DFT results

[LDA] PbTi3 in P63/mmc, (0001) facet, 7.0-Å-thick slab: N(E) within ~0.2 eV of EF = 2.010 states/eV per atom
[LDA] beta-LiAl, point defect In(Li), 1 of 16 replaced (remark: doubtful: it includes the strain energy of another functional's geometry): ΔE_sub = 1.2 eV
[GGA-PBE] InBi in P4/nmm: mean Fermi speed = 6.285 10⁵ m/s
[r2SCAN+D3(BJ)] BiSb5Te9 in Cm, 2D sheet, 1-layer-thick film: electron effective mass = 0.11 m_e
[GGA-PBE] W2GeSi3 in Imma, (001) facet, 4.0-Å-thick slab: WF = 4.6 eV
[MACE-MPA-0 (machine-learned potential)] Sn4SSe7, neutral point defect S(Se) (site 4 of 7) in a sheet, 36-atom supercell, referenced to the pure elements: formation energy E_f = 0.0 eV
[GGA-PBE] Cs2PtC2 in P-3m1, Au substituting for Pt, 1 in 6: calculated largest Eg near the Fermi energy = 1.046 eV, calculated highest occupied to lowest unoccupied eigenvalue gap = 0.000 eV
[GGA-PBE] Li4Mg2AuGa in R3m, (11-20) facet, 6.9-Å-thick slab: surface energy γ = 0.8 J m⁻²
[r²SCAN] PtNiGeSi in P21, (100) facet, 14.6-Å-thick slab: WF = 4.8 eV
[GGA-PBEsol] LaYAl2O6 in R32 (remark: doubtful): hole effective mass (harmonic mean over directions) = 0.984 m_e
[r²SCAN] CoCuAl in F-43m, (110) facet, 3.9-Å-thick slab: WF = 4.2 eV
[GGA-PBE] Pb3GeSi3C5 in P3m1, neutral point defect Ge(Pb) (site 2 of 3), 36-atom supercell, referenced to the pure elements: formation energy E_f = -2.2 eV
[LDA] Ca2MoWO8 in I-4 (remark: doubtful): electron effective mass = 4.28 m_e
[revTPSS] Pd5TlAs in P4/mmm, neutral Tl vacancy, 28-atom cell: N(E) within ~0.4 eV of EF = 0.342 states/eV per atom
[r²SCAN] TiTaCN in R3m: N(E) within ~0.4 eV of EF = 0.322 states/eV per atom
[WC] Ga3AsSb2 in Imm2, (100) surface, 8.4 Å film: CBM depth below vacuum = 3.8 eV
[LDA] Si2GeSn in R3m, Mg substituting for Sn, 1 in 7 (remark: doubtful: it includes the strain energy of another functional's geometry): ΔE_sub = 0.5 eV
[GGA-PBEsol] MoB2 in P63/mmc: E_form = -0.4 eV atom⁻¹ [experimental value: MoB2 (phase not stated): formation enthalpy -23 kcal/mol (298 K)]
[revPBE] Rb2CO3 in P63/mcm, (10-11) facet, 6.1-Å-thick slab: calculated Eg^dir = 2.095 eV
[GGA-PBEsol] m-ZrO2: a-axis lattice constant = 5.128 Å, cell length b = 5.212 Å, cell length c = 5.296 Å [experimental value: a = 5.147, b = 5.204, c = 5.313 Å (X-ray powder diffraction, on the paper's own axes)]
[GGA-PBEsol] PdNiSi2 in Pmc21, (010) facet, 5.8-Å-thick slab: WF = 4.3 eV
[HSE06@PBE] chalcopyrite InGaP2, (110) facet, 6.0-Å-thick slab: CBM depth below vacuum = 4.5 eV
[GGA-PBEsol] tetragonal WSi2 in I4/mmm, neutral point defect N(i), calculated in a cell of 27 atoms: largest displacement of a host atom = 0.220 Å
[GGA-PBEsol] DyNbO4 in P2/c: E_form = -3.2 eV atom⁻¹